Computed values

Calculations on Ti4MoIr3 (P4/mmm) with PBEsol (remark: without LO-TO splitting) yield a highest zone-center phonon of 319 cm-1.
Calculations on LaRhPb3 (I4mm) with r2SCAN (remark: without LO-TO splitting) yield a highest zone-center phonon of 194 cm-1.
Calculations on Os4Si3Ge (R3, rhombohedral) (using the V4Si3Ge cell parameters) with PBEsol (remark: without LO-TO splitting) yield a highest zone-center phonon of 479 cm-1.
Calculations on ScNiC2 (Amm2) with LDA (remark: without LO-TO splitting) yield a highest zone-center phonon of 1410 cm-1.
With PET-OMat-S (machine-learned potential), we obtain for Mg2CdZn2S5 (R3m) (remark: without LO-TO splitting) a highest zone-center phonon of 387 cm-1.
Calculations on CsRbK2I4 (P2/m) with SevenNet-l3i5 (machine-learned potential) (remark: without LO-TO splitting) yield a highest zone-center phonon of 99 cm-1.
Calculations on ScHf3Ti2 (P-62m, hexagonal) with PBEsol (remark: without LO-TO splitting) yield a highest zone-center phonon of 234 cm-1.
Calculations on Cd4S3Te (Cm, monoclinic) (under uniaxial strain of -1.5% in the [100] direction, other dimensions fixed) with Stillinger-Weber (force field) (remark: without LO-TO splitting) yield a highest zone-center phonon of 372 cm-1.
Calculations on HfZrTiN3 (P63mc, hexagonal) with PET-OMat-S (machine-learned potential) (remark: without LO-TO splitting) yield a highest zone-center phonon of 649 cm-1.
With r2SCAN, we obtain for TaNb2Sb3 (I41md) (remark: without LO-TO splitting) a highest zone-center phonon of 233 cm-1.
Calculations on B19 TiAu martensite (biaxially strained by -3% in the (100) plane, cell otherwise fixed) with r2SCAN (remark: without LO-TO splitting) yield a highest zone-center phonon of 244 cm-1.
With r2SCAN, we obtain for GaSb-I (remark: without LO-TO splitting) a highest zone-center phonon of 224 cm-1. In the lab, it shows a highest zone-centre phonon of 226 cm⁻¹ (by Raman scattering, on a bulk sample).